DFT results

LiInO2 (I4_1/amd), +3.6% biaxial strain in (001), no Poisson relaxation by HSE06@PBE → calculated band-gap energy 3.11 eV [observed: LiInO2 (I41/amd): optical gap = 4.0 eV (from a Tauc plot, at an unstated temperature, by diffuse reflectance, on a powder)]
GeAs2S2Te2 (R3m) by DFT (LDA) → V/N 22.5 Å³ per atom